Calculated properties

WMoGe2Si2 (Cmmm); PET-OMAD-S (machine-learned potential); bulk modulus: 195 GPa
ordered Mg₃Sb₁.₅As₀.₅ (R3̄m, no. 166); PBEsol; bulk modulus: 43 GPa
In₃Ga₂Al₃P₃N₅ (Cm, no. 8); PET-OMat-S (machine-learned potential); bulk modulus: 106 GPa
Sb₂STe₂ (R3m, no. 160); SevenNet-l3i5+D3(BJ) (machine-learned potential); bulk modulus: 50 GPa
ordered ZnS₀.₆Se₀.₂Te₀.₂ (Imm2, no. 44); PET-OMat-S (machine-learned potential); bulk modulus: 60 GPa
ScPb₂NbO₆ (Amm2, no. 38); MACE-MPA-0 (machine-learned potential); bulk modulus: 93 GPa
ordered WGe₀.₅Si₁.₅ (Aem2, no. 39); MACE-MPA-0 (machine-learned potential); bulk modulus: 271 GPa
B1 ZnO; PBE; bulk modulus: 166 GPa; vs expt.: bulk modulus 191 GPa (powder, 300 K, X-ray P-V-T Birch-Murnaghan fit)